Crystal  Space group  Functional  Result  expt.
B2 NiAl  Pm-3m  r²SCAN  theoretical density 6.059 g/cm³; mean nearest-neighbor separation 2.480 angstrom; a-axis lattice constant 2.864 angstrom; average distance from the Al site to its 8 nearest neighbors 2.480 angstrom  density = 5.88 g/cm³ (polycrystal, 99.5% dense, field-sintered), a = 2.88 Å
Sn2GePb5  Imm2  r²SCAN  theoretical density 7.391 g/cm³; mean nearest-neighbor separation 2.855 angstrom; a-axis lattice constant 9.449 angstrom; cell length b 9.487 angstrom; length of lattice vector c 13.49 angstrom; average distance from the Pb site to its 4 nearest neighbors 2.922 angstrom  -
NaH3NBr  P2_1  PBEsol  theoretical density 2.041 g/cm³; mean nearest-neighbor separation 1.517 angstrom; a-axis lattice constant 4.408 angstrom; cell length b 6.319 angstrom; length of lattice vector c 7.317 angstrom; interaxial angle β in the conventional cell 106.8 degrees  -
HgInPb  C2/m  PBEsol  theoretical density 10.65 g/cm³; mean nearest-neighbor separation 3.071 angstrom; a-axis lattice constant 6.525 angstrom; cell length b 6.169 angstrom; length of lattice vector c 8.253 angstrom; interaxial angle β in the conventional cell 101.3 degrees  -
Ga8Pb  I4/mmm  r²SCAN  theoretical density 7.128 g/cm³; mean nearest-neighbor separation 2.834 angstrom; average distance from the Ga site to its 12 nearest neighbors 3.028 angstrom  -
VMoSi  Pnma  r²SCAN  theoretical density 6.810 g/cm³; mean nearest-neighbor separation 2.460 angstrom; a-axis lattice constant 6.532 angstrom; cell length b 3.262 angstrom; length of lattice vector c 8.010 angstrom; average distance from the V site to its 9 nearest neighbors 2.725 angstrom  -
Be2Si2NAs3  C2  HSE06  theoretical density 4.204 g/cm³; mean nearest-neighbor separation 1.973 angstrom; a-axis lattice constant 10.99 angstrom; cell length b 5.033 angstrom; length of lattice vector c 5.004 angstrom; interaxial angle β in the conventional cell 116.7 degrees  -
GeSnTe2  P4/mmm  r²SCAN  theoretical density 6.276 g/cm³; mean nearest-neighbor separation 3.089 angstrom; a-axis lattice constant 4.373 angstrom; length of lattice vector c 6.179 angstrom; average distance from the Ge site to its 6 nearest neighbors 3.091 angstrom  -
Sc2Ti2ReAl3  I-4m2  r²SCAN  theoretical density 5.538 g/cm³; mean nearest-neighbor separation 2.776 angstrom; a-axis lattice constant 4.577 angstrom; length of lattice vector c 12.96 angstrom; average distance from the Re site to its 8 nearest neighbors 2.779 angstrom  -
Pd7Li3  C2/m  PBEsol  theoretical density 9.178 g/cm³; mean nearest-neighbor separation 2.656 angstrom; a-axis lattice constant 13.71 angstrom; cell length b 3.840 angstrom; length of lattice vector c 5.351 angstrom; interaxial angle β in the conventional cell 100.5 degrees  -
Y4H11F  Cm  r²SCAN  theoretical density 4.080 g/cm³; mean nearest-neighbor separation 2.128 angstrom; a-axis lattice constant 14.87 angstrom; cell length b 3.663 angstrom; length of lattice vector c 6.379 angstrom; interaxial angle β in the conventional cell 115.3 degrees  -
Rh2ZnCoBi8  I4/mmm  PBEsol  theoretical density 11.24 g/cm³; mean nearest-neighbor separation 2.851 angstrom; a-axis lattice constant 6.682 angstrom; length of lattice vector c 13.25 angstrom; average distance from the Co site to its 8 nearest neighbors 2.834 angstrom  -
MgMnSn2O6  R3  r²SCAN  theoretical density 5.885 g/cm³; mean nearest-neighbor separation 2.049 angstrom; a-axis lattice constant 5.320 angstrom; length of lattice vector c 14.25 angstrom; average distance from the Mn site to its 6 nearest neighbors 2.219 angstrom  -
NaSrPbNbO6  F-43m  HSE06  theoretical density 6.213 g/cm³; mean nearest-neighbor separation 2.160 angstrom; a-axis lattice constant 8.152 angstrom; average distance from the Pb site to its 6 nearest neighbors 2.117 angstrom  -
Ni3Ag2PtCu9  Cm  PBEsol  theoretical density 10.47 g/cm³; mean nearest-neighbor separation 2.503 angstrom; a-axis lattice constant 4.534 angstrom; cell length b 7.858 angstrom; length of lattice vector c 10.43 angstrom; interaxial angle β in the conventional cell 98.29 degrees  -
Ta2MoPt  P4/mmm  r²SCAN  theoretical density 16.29 g/cm³; mean nearest-neighbor separation 2.775 angstrom; a-axis lattice constant 3.277 angstrom; length of lattice vector c 6.201 angstrom; average distance from the Ta site to its 14 nearest neighbors 2.972 angstrom  -